At the PET-MAD-S 1.6 (machine-learned potential) level, elpasolite K₂LiAlF₆ shows a V/N of 12.0 Å³ per atom. When it is measured, the volume is 12.06 Å³/atom (diffraction).
At the DFT-PBEsol level, CsK₂TlCl₄ [P2/m] (biaxially strained by +2.4% in the (001) plane) shows a V/N of 33.9 Å³ per atom.
At the PET-MAD-S 1.6+D3(BJ) (machine-learned potential) level, In₂Al₂AsBi₃ [P3m1] (remark: without LO-TO splitting) shows a highest Γ-point phonon frequency of 348 1/cm.
At the DFT (LDA) level, K₂TlTaSe₄ [I4̄2m] shows an orientationally averaged effective hole mass (harmonic average) of 0.770 mₑ.
At the DFT-r2SCAN level, ordered Sc₀.₅In₀.₂₅Al₀.₂₅N [R3m] shows a heat of formation of -1.35 eV/atom.
At the DFT-PBEsol level, Rh₂ZnGa [P4/mmm] shows a lowest optical-branch frequency at the BZ center (negative for an imaginary mode) of 129.5 1/cm.
At the DFT-PBEsol level, CsAg₃Se₂ [P3̄m1] shows a Debye temperature from elastic constants of 124.3 K.
According to DFT-PBEsol, Ba2SnPbO6 [R3] has an electron band mass of 0.44 mₑ.
According to PET-OMat-S+D3(BJ) (machine-learned potential), RbKLi2Se2 [P4mm] has a V/N of 24.5 Å³ per atom.
According to DFT (LDA), Hf₅Hg [P4/mmm] has a lowest optical-branch frequency at the BZ center (negative for an imaginary mode) of 57.67 1/cm.
At the r2SCAN+D4 level, CdS [P4₂/mnm] (uniaxial [110] strain of -2.4%) shows a V/N of 26.1 Å³ per atom. In experiments on unstrained CdS (F-43m), the volume is 24.81 Å³/atom (diffraction).
According to MEAM (force field), Si₇C [Pmm2] (-2.4% strain along the [100] axis, no transverse cell relaxation) has an energy relative to the unstrained structure of 6.322 meV/atom and a uniaxial stress (tension positive) of -4.830 GPa.